[r2SCAN meta-GGA] Co2Al2Si (P-3m1): spectral width of the hyperbolic region = 0.00 eV, chroma C* = 11, CIE L* = 70, colour coordinate a* = -2, CIE 1976 colour parameter b* = 10, smallest eigenvalue of the plasma frequency tensor = 4.14 eV
[r²SCAN+rVV10] GeSe (germanium selenide) (#63), (010) slab: work function = 4.76 eV [experimental value: GeSe (Pnma): work function 5.27 eV (photoemission)]
[r2SCAN meta-GGA] VSiO3 (#15): proportion of the positive part of the thermal expansion coefficient α at room temperature cancelled by phonons with Grüneisen parameter γ < 0, from the r2SCAN functional = 0.00 %, r2SCAN full-QHA average linear CTE at room temperature = 5.6 10⁻⁶/K, mean thermal pressure coefficient over 300–1000 K (r2SCAN) = 2.96 MPa/K
[r2SCAN meta-GGA] Mn3Se2S4 (#156): mass density = 4.07 g/cc, energy above the lowest-energy combination of other phases = 18 meV atom⁻¹, atomization energy per atom = 3.69 eV per atom, density of states at the Fermi energy = 0.08 per eV per atom